Formula	Symmetry	Method	Average volume per atom [Å3/atom]	experiment
NiFe	#221	DFT-PBE	11.6	NiFe (P4/mmm): volume 11.49 Å³/atom (diffraction)
MnCuF4	#14	r²SCAN+U	11.3	-
AlNaC	#62	DFT-HSE06	11.8	-
Al4Ga2Mn6Y	#38	DFT-r2SCAN	15.8	-
ordered Hf0.5Ti0.5O2	#13	DFT-r2SCAN	12.7	-
Ba2SiH	#31	DFT-r2SCAN	29.4	-
Fe2Co2Ni	R-3m	DFT-r2SCAN	11.3	-
Zr5Ge3Si	#193	DFT-r2SCAN	18.9	-
Rb2InBr5	Cmcm	r²SCAN+rVV10	37.0	-
In2PdSr	#63	DFT-r2SCAN	24.7	-
Pt3Rh2SrSi3	#63	DFT-r2SCAN	17.1	-
beta-B2O3	Cmc21	r²SCAN0	7.3	B2O3 (P3121): volume 9.05 Å³/atom (diffraction)